| Crystal | Space group | System | lab value | Method | Remark | Result |
|---|---|---|---|---|---|---|
| tungsten trisulfide | Pm-3m, no. 221 | - | - | PBEsol+U | - | density of states N(E) averaged over approximately EF ± 0.2 eV 0.592 states/eV per atom |
| GaAl2N2As | Imm2, no. 44 | - | - | PBE | - | density of states N(E) averaged over approximately EF ± 0.2 eV 0.142 states/eV per atom; Hill-averaged shear modulus GH 65.64 GPa; Young's modulus (Voigt–Reuss–Hill average) 167.5 GPa; νH 0.276; HV (empirical estimate) 9.912 GPa; polycrystalline longitudinal sound velocity 6.900 km s⁻¹ |
| Ir-Co compound Ir3Co7 | P3m1, no. 156 | at 10 GPa | - | r²SCAN | - | density of states N(E) averaged over approximately EF ± 0.2 eV 0.849 states/eV per atom; spin polarization near EF -37.38 %; largest atomic spin magnetic moment 1.973 μB |
| Ti-Nb-Al compound TiNbAl6 | C2/m, no. 12 | +2% (100) biaxial strain | - | PBE | - | density of states N(E) averaged over approximately EF ± 0.2 eV 0.352 states/eV per atom |
| titanium tungsten carbide TiWC2 | Pmm2, no. 25 | - | - | PBEsol | - | density of states N(E) averaged over approximately EF ± 0.2 eV 0.850 states/eV per atom; average vF 2.662 10⁵ m/s; Hill-averaged shear modulus GH 138.2 GPa; Young's modulus (Voigt–Reuss–Hill average) 358.4 GPa; νH 0.296; polycrystalline longitudinal sound velocity 6.850 km s⁻¹ |
| SnAl4 | I4/mmm | - | - | r²SCAN | doubtful | density of states N(E) averaged over approximately EF ± 0.2 eV 0.368 states/eV per atom |
| tantalum tungsten platinum silicide Ta2WPtSi4 | Pm, no. 6 | - | - | PBE | - | density of states N(E) averaged over approximately EF ± 0.2 eV 0.584 states/eV per atom |
| Ba-Gd compound BaGd | Pm-3m, no. 221 | +2% (001) biaxial strain | - | LDA | doubtful | density of states N(E) averaged over approximately EF ± 0.2 eV 3.455 states/eV per atom; spin polarization near EF -46.13 % |
| CsTiICl2 | P4/mmm, no. 123 | [100] axis strained uniaxially by -0.75% | - | PBE | - | density of states N(E) averaged over approximately EF ± 0.2 eV 0.712 states/eV per atom; spin polarization near EF 100 %; largest atomic spin magnetic moment 1.462 μB |
| orthorhombic CoTe2 | Pnnm | - | - | rev-vdW-DF2 | - | density of states N(E) averaged over approximately EF ± 0.2 eV 0.878 states/eV per atom |
| zirconium palladium telluride ZrPdTe4 | P2/m, no. 10 | - | - | PBEsol | - | density of states N(E) averaged over approximately EF ± 0.2 eV 0.563 states/eV per atom |
| L10 NiPt | - | - | Ni0.5Pt0.5 (alloy, Fm-3m): ordered moment = 0.28 μB (for Ni, magnetic diffuse neutron scattering) | RPBE | - | density of states N(E) averaged over approximately EF ± 0.2 eV 1.498 states/eV per atom; average vF 3.250 10⁵ m/s; spin polarization near EF -63.75 %; largest atomic spin magnetic moment 0.834 μB |